Computed values

BaLa2Sc2O7 [No. 136] | DFT (r2SCAN) | bulk modulus: 142 GPa
La4Ga2Sn5 [No. 10] | isotropic Eliashberg theory in PBEsol | superconducting temperature by isotropic Eliashberg theory: 0.0 K
Zn5SeS4 [No. 119] | ensemble Monte Carlo (on r2SCAN's valleys corrected by HSE06) | mean velocity of electrons over their first 50 nm at 100 kV/cm: 2.29 10⁷ cm/s | drift velocity of electrons at 100 kV/cm: 1.42 10⁷ cm/s
CuMgP2O7 [No. 2] | r2SCAN+U | bulk modulus: 124 GPa
K2SrP4O12 [No. 82] | PBE0 | formation energy: -2.51 eV/atom
SnAsS [P-1] | r2SCAN+rVV10 | volume: 27.2 Å³/atom
Ag2CdSiS4 [No. 7] | hybrid DFT (HSE06) | calculated band gap: 2.59 eV; vs observed: Ag2CdSiS4 (Pmn21): band gap = 2.56 eV (powder, diffuse reflectance)
NiV3O8 [No. 1] | Boltzmann equation in r2SCAN+U | share of the lattice thermal conductivity that is tunnelling between modes at 300 K by the Boltzmann equation in r2SCAN+U: 11.86 % | mean width of the phonons, as a share of their frequency, at 300 K by the Boltzmann equation in r2SCAN+U: 3.26 %